Computed values

Formula & Symmetry & Theory & Result & observed \\
\hline
CuBS$_{2}$ & I$\bar{4}$2d & HSE & calculated minimum direct energy gap 2.76 eV & optical gap = 3.61 eV (at an unstated temperature, by diffuse reflectance, on a powder) \\
V$_{2}$SiO$_{4}$ & Fd$\bar{3}$m & HSE & calculated minimum direct energy gap 3.08 eV & - \\
MgV3O4 & I4/mmm & HSE & calculated minimum direct energy gap 3.06 eV & - \\
BeZnGe$_{2}$As$_{4}$ & I$\bar{4}$ & HSE & calculated minimum direct energy gap 1.59 eV & - \\
NaPaN$_{2}$ (sodium protactinium nitride) & R$\bar{3}$m & HSE & calculated minimum direct energy gap 3.83 eV & - \\
BaSrPbTiO$_{6}$ & I$\bar{4}$ & HSE & calculated minimum direct energy gap 3.06 eV; calculated fundamental gap including spin–orbit effects 3.08 eV & - \\
Tl$_{3}$Sr$_{2}$YO$_{8}$ (thallium strontium yttrium oxide) & P2$_{1}$/m & HSE & calculated minimum direct energy gap 2.05 eV & - \\
Sr$_{2}$GaSbO$_{6}$ & I4/m & HSE & calculated minimum direct energy gap 3.24 eV & - \\
LaBN2 & P-1 & HSE & calculated minimum direct energy gap 3.41 eV; calculated fundamental gap including spin–orbit effects 3.24 eV & - \\
Hg4Al2GeTe5Br8 & I-4 & HSE & calculated minimum direct energy gap 1.05 eV; calculated fundamental gap including spin–orbit effects 0.97 eV & - \\
boron carbide (B$_{4}$C) & Cm & HSE & calculated minimum direct energy gap 4.13 eV & B4C (icosahedral, R-3m): band gap = 2.0 eV \\
Be$_{3}$Ga$_{8}$GeSi$_{2}$B$_{2}$As$_{16}$ & P$\bar{4}$ & HSEsol & calculated minimum direct energy gap 1.44 eV; crystallographic density D$_{x}$ 5.10 g/cm³ & - \\